DFT results

| Compound | Symmetry | Functional | Remark | Result | experiment |
|---|---|---|---|---|---|
| β-MnS | F-43m | DFT-HSE06 | without LO-TO splitting | maximum zone-center phonon frequency (no LO-TO splitting) 279 1/cm | MnS (rock salt, Fm-3m): highest zone-centre phonon = 185 cm⁻¹ (infrared reflectance) |
| monoclinic Sn4Ni3 | C2/m | DFT-PBE | - | a-axis length 12.306 Å; b-axis lattice constant 4.099 Å; cell length c 5.272 Å; lattice angle β 105.06 ° | a = 12.214, b = 4.06, c = 5.219 Å (diffraction, on the paper's own axes) |
| Heusler FeCo2Si | - | PET-OMATPES (a learned potential that was trained on r2SCAN), at its own relaxed structure and not DFT's | - | atomic volume 11 Å^3/atom | - |
| Zn2In2S5 | R3m | vdW-DF-cx | - | enthalpy of formation -0.6 eV atom⁻¹ | - |
| monoclinic potassium ytterbium double tungstate | - | r2SCAN0 | - | theoretical minimum direct band gap 6.30 eV | - |
| A-type dicerium trioxide | - | optB86b-vdW | - | atomic volume 15 Å^3/atom | Ce2O3 (P321): volume = 15.80 Å³/atom (diffraction) |
| Heusler GaTiNi2 | Fm-3m | revPBE | - | magnetic moment per atom 0.0 μB/atom | - |
| monoclinic Ba2B6O13H4 | P2_1 | DFT-r2SCAN | - | theoretical bandgap energy 6.0 eV | - |
| orthorhombic titanium(III) oxybromide | Pmmn | revPBE+D3 | - | enthalpy of formation -2.0 eV atom⁻¹ | - |
| monoclinic TlAsS2 | P2_1/c | r2SCAN0 | - | theoretical minimum direct band gap 3.35 eV | band gap = 2.25 eV (lorandite, single crystal, polarized optical spectroscopy) |
| tetragonal rutile tin(IV) oxide | - | revPBE | - | longitudinal elastic wave velocity 6.44 km s⁻¹; v_T 3.55 km s⁻¹; Θ_D 491 K | longitudinal speed of sound = 7.062 km/s (rutile, 298 K, Hill average from single-crystal constants, ultrasonic pulse), transverse speed of sound = 3.75 km/s (polycrystal, ultrasonic), Debye temperature = 563 K (rutile) |
| EuCdGeS4 | Ama2 | vdW-DF3-opt2 | in its own antiferromagnetic order | magnetic moment per atom 0.0 μB/atom | - |
| tetragonal potassium azide | - | DFT-HSE06 | - | enthalpy of formation -0.1 eV atom⁻¹ | formation enthalpy = -1.7 kJ/mol (298 K, tabulated standard enthalpy of formation) |
| spinel ZnCr2S4 | Fd-3m | DFT-r2SCAN | - | polycrystalline shear modulus G 47.1 GPa; orientation-averaged Young's modulus 121 GPa; polycrystalline Poisson's ratio ν 0.290; stiffness matrix element C11 145 GPa; stiffness matrix element C12 72.0 GPa; stiffness matrix element C13 72.0 GPa | - |
| ZrSe3 | P21/m | revTPSS | - | atomic volume 25 Å^3/atom | volume = 23.89 Å³/atom (diffraction) |
| YbP | Fm-3m | HSEsol | - | local spin moment on Yb 1.00 μB | ordered moment = 0.79 μB (for Yb) |
| SrZrO3 | Pnma | HSE06+D3 | - | a-axis length 5.777 Å; b-axis lattice constant 8.124 Å; cell length c 5.730 Å | a = 4.101 Å (perovskite, on the paper's own axes) |
| NaCl-type potassium hydride | - | r2SCAN0 | - | theoretical minimum direct band gap 5.46 eV | - |
| orthorhombic mercury(II) sulfate | Pmn2_1 | DFT-PBE | - | atomic volume 14 Å^3/atom | volume = 12.59 Å³/atom (diffraction) |
| trigonal Bi2SrO6 | P-31m | optB86b-vdW | - | enthalpy of formation -1.5 eV atom⁻¹ | - |
| mullite-type Mn2BiO5 | - | revPBE | - | local spin moment on Mn 3.07 μB | - |
| CeRu4Sb12 | Im-3 | revPBE | - | enthalpy of formation -0.3 eV atom⁻¹ | - |
| tetragonal InPS4 | I-4 | DFT-HSE06 | - | theoretical minimum direct band gap 3.68 eV | band gap = 3.44 eV |
| MgCr2O4 | Cmcm | r2SCANh | - | bulk modulus B_0 210 GPa | bulk modulus = 185.4 GPa (with its pressure derivative fixed at 4, by x-ray diffraction under pressure) |